Simulation summary

HSE gives Se_As in AsIn6P5 [No. 6] (1 in 4) (remark: doubtful: it includes the strain energy of another functional's geometry) a substitution energy of 0.22 eV.
GGA-PBEsol predicts that LaNi9In2 [P4/mbm] has a volume of 13.5 Å³/atom.
HSEsol gives a thin film exposing the (11-20) face of CrLiSe2 (about 7 Å thick ({110} on the underlying cubic axes), with K for the outermost Li) a largest spin moment on one atom of 3.256 μB.
HSE gives TaNb [R-3m] a bulk modulus of 200 GPa.
HSE predicts that a (100) film of CaCo4As2 (about 14 Å thick (on the ordered crystal's own axes), with Sb for the outermost As) has a net magnetic moment of 0.93 μB/atom.
r²SCAN gives Au4La2Ni3 [No. 69] a volume of 18.4 Å³/atom.
GGA-PBEsol predicts that Ni2O7V2 [No. 15] (remark: not the ground state) has a volume of 12.8 Å³/atom. When Ni2O7V2 (P21/c) is measured, the volume is 11.33 Å³/atom (diffraction).
optPBE-vdW predicts that neutral V_Ti in Cu2Ge4HfTi [No. 99] (32-atom cell) has a density of states within about 0.4 eV of the Fermi level of 0.421 states/eV per atom.
r²SCAN gives neutral V_Mg in Ge2La2Mg [No. 127] (30-atom cell) a mean outward shift of the defect site's first shell of neighbours of 0.088 Å and a largest shift of a host atom of 0.090 Å.
r²SCAN predicts that Ge6Mo5Si6W [No. 38] has a density of 8.239 g/cm³, a mean distance to the nearest neighbour of 2.610 Å, a lattice constant a of 4.615 Å, a lattice constant b of 13.85 Å, a lattice constant c of 7.994 Å and a mean distance from W to its 10 nearest neighbours of 2.660 Å.
GGA-PBEsol predicts that Y_Dy in Cu4DyIn [No. 216] (1 in 4) has a density of states within about 0.4 eV of the Fermi level of 0.830 states/eV per atom, a spin polarisation near the Fermi level of -68.72 %, a net spin moment of the cell of 14.66 μB and a largest spin moment on one atom of 4.728 μB.
r²SCAN gives AuCaZn2 [No. 11] a density of states within about 0.4 eV of the Fermi level of 0.472 states/eV per atom.
DFT-LDA predicts that KHg2AlS4 [I222] (remark: doubtful: it includes the strain energy of another functional's geometry) has a formation energy of -0.79 eV/atom.
MS-PBEl gives Co2CuHf4Rh [No. 123] (remark: doubtful: the cells may be in different spin or electronic states, so their differences needn't come from the stated change) a density of states within about 0.4 eV of the Fermi level of 0.690 states/eV per atom.
HSE gives Co2CuPt3 (101) [No. 123] (7.8 Å film) a net magnetic moment of 0.92 μB/atom.
HSE predicts that neutral In_i in AlAs5In7Sb3 [No. 6] (32-atom cell, from the pure elements) (remark: doubtful: it includes the strain energy of another functional's geometry) has a formation energy of 2.85 eV.
HSE gives Ba5Sb2O2 [C2/m] a density of 5.189 g/cm³, a mean distance to the nearest neighbour of 2.744 Å, a lattice constant a of 14.33 Å, a lattice constant b of 5.596 Å, a lattice constant c of 8.029 Å and a β of the conventional cell of 107.0 °.
HSE gives neutral V_Pt in BaMg2PtSi [No. 107] (25-atom cell) (remark: doubtful: the average over energy may be far from the value at the Fermi level itself, and can even change the other way) a density of states within about 0.4 eV of the Fermi level of 0.344 states/eV per atom.
HSE predicts that AgCa6Pt5 (010) [No. 65] (7.3 Å film) (remark: doubtful: it includes the strain energy of another functional's geometry) has a surface energy of 0.80 J/m2.
SCAN+rVV10 predicts that MgAuIn [P-62m] has a density of states within about 0.4 eV of the Fermi level of 0.299 states/eV per atom.
HSE predicts that the (100) surface of TiNb7 [I4/mmm] (9.2 Å film) (remark: doubtful: it includes the strain energy of another functional's geometry) has a surface energy of 2.19 J/m2.
MACE-MPA-0 (machine-learned potential) predicts that a neutral Sb vacancy (site 1 of 2) in La5YSb6 [C2/m] (36-atom cell, from the pure elements) has a formation energy of 2.71 eV.
PET-OMat-S (machine-learned potential) gives Mo substituting for Ru (next to 4 Al and 4 Ti) in Ti2Ru3IrAl2 [P4/mmm] (1 in 12) a substitution energy of 2.08 eV.
MACE-MPA-0 (machine-learned potential) predicts that the (10-10) surface of BaCu2In [P63/mmc] (11.7 Å film) has a surface energy of 0.72 J/m2.
MACE-MPA-0 (machine-learned potential) gives Cd8SeS3Te4 [Pm] a bulk modulus of 39 GPa.
SCAN+rVV10 predicts that Sn_Bi (site 2 of 2) in Bi2LaO6Sc [No. 146] (1 in 6) has a net spin moment of the cell of 1 μB and a largest spin moment on one atom of 0.355 μB.
BEEF-vdW predicts that In2S (10-10) [No. 157] (22.8 Å film) has an electron affinity of 3.70 eV.
HSE predicts that MgBe2N2 [P-3m1] has a calculated band gap of 5.43 eV.
HSE predicts that CdO3Sr2 [No. 164] has a volume of 15.5 Å³/atom.
r²SCAN gives Si_As (site 2 of 2) in As2Ba2Ge [No. 14] (1 in 16) a substitution energy of 2.18 eV.
r²SCAN gives Al2CoCuRu2 (101) [No. 123] (8.3 Å film) a work function of 4.22 eV.
r²SCAN+rVV10 predicts that Cd_Ge in As2Ge2Te5 [No. 164] (25% Cd) has a calculated widest gap near the Fermi level of 0.333 eV and a calculated gap between filled and empty levels of 0.333 eV.